Simulation summary

According to HSE06, Ac6IrO12 [R-3] has a theoretical bandgap energy of 2.12 eV.
At the r2SCAN level, the (001) surface of B19 MoRh [Pmma] shows an adsorption energy E_ads of H at the r2SCAN level of -0.74 eV, an adsorption energy E_ads of S at the r2SCAN level of -2.795 eV and a r2SCAN adsorption energy of H relative to that of S of 2.05 eV.
At the r2SCAN level, Ba4PdSn11O16 [Pm] shows a crystal density of 5.94 g cm⁻³, a formation energy with respect to competing phases of 184 meV atom⁻¹ and an atomization energy per atom of 4.66 eV per atom.
According to r2SCAN, ZnRuO4 [Cmmm] has an E_form of -1.09 eV per atom.
At the PET-MAD level, inverse perovskite Ti3AlN(100) surface shows a MLIP molecular adsorption energy of H2O (MLIP-relaxed structures) of -0.92 eV.
According to a learned potential, on slabs that it relaxed and DFT didn't, AgPS3 [C2/m] has an area-weighted surface energy of the Wulff shape (MLIP-relaxed slabs, no DFT relaxation) of 0.24 J m⁻², a relative area of the predominant {hkl} family on the equilibrium crystal shape (ECS), from MLIP-optimized slabs without DFT reoptimization of 61 %, a Wulff shape flatness (MLIP-relaxed slabs, no DFT relaxation) of 1.509, an equilibrium crystal shape (ECS) elongation from MLFF-relaxed slabs without DFT relaxation of 1.29 and a sphericity of the equilibrium crystal shape from slabs relaxed with a machine-learning potential rather than DFT of 0.82.
According to r2SCAN, RhIr5 [Cmmm] has a G-modulus of 225 GPa and an elastic modulus (E) of 560 GPa.
At the r2SCAN level, MnAs3 [Im-3] shows an E_form of -0.17 eV per atom.
According to r2SCAN+rVV10, LiTi3Te6 [P-31m] has an area-weighted mean surface energy from the Wulff construction of 0.42 J m⁻², a proportion of the equilibrium particle surface occupied by the dominant facet type of 32 %, a flatness of the equilibrium crystal shape of 1.75, an elongation of the crystal's equilibrium form of 1, a sphericity of the Wulff shape of 0.88 and a 5 nm particle formation energy of -0.800 eV per atom.
At the HSE06 level, Mg2SnGeN4 [Pc] shows an average volume per atom of 12.7 Å³/atom.
As measured, K2NaBP2 (C2/m) has a volume of 27.16 Å³/atom (diffraction). At the HSE06+D3 level, K2NaBP2 [C2/m] shows an average volume per atom of 25.3 Å³/atom.
At the r2SCAN level, Cu2ScO4(111) surface [C2/c] shows a r2SCAN E_ad(H2O) of -1.06 eV, a r2SCAN E_ad(NH3) of -1.26 eV and a r²SCAN relative adsorption energy ΔΔE_ads(H2O − NH3) of 0.197 eV.